DFT results

Crystal	Space group	System	Theory	Computed band gap [eV]	experimental value
AlN	F-43m	-	WC	3.21	band gap 5.34 eV (zincblende)
KO<sub>3</sub>Br	#160	-	GGA-PBEsol	3.63	-
(110) half-Heusler yttrium platinum antimonide surface	-	film 6.9 angstroms in thickness	GGA-PBE	0.00	bulk YPtSb (F-43m): band gap 0.16 eV (high-temperature resistivity)
HfZrTaNb<sub>2</sub>N<sub>5</sub>	#44	-	SCAN	0.00	-
Al<sub>5</sub>P<sub>3</sub>As<sub>2</sub>	#160	-	HSE	2.04	-
(11-20) GaAlAs<sub>2</sub> surface	#156	film 10.0 angstroms in thickness	GLLB-SC	2.29	-
InGaTe<sub>2</sub>	#186	-	r²SCAN+D3(BJ)-ATM	0.57	-
ZrSnS<sub>4</sub>	#74	-	GGA-PBEsol	0.32	-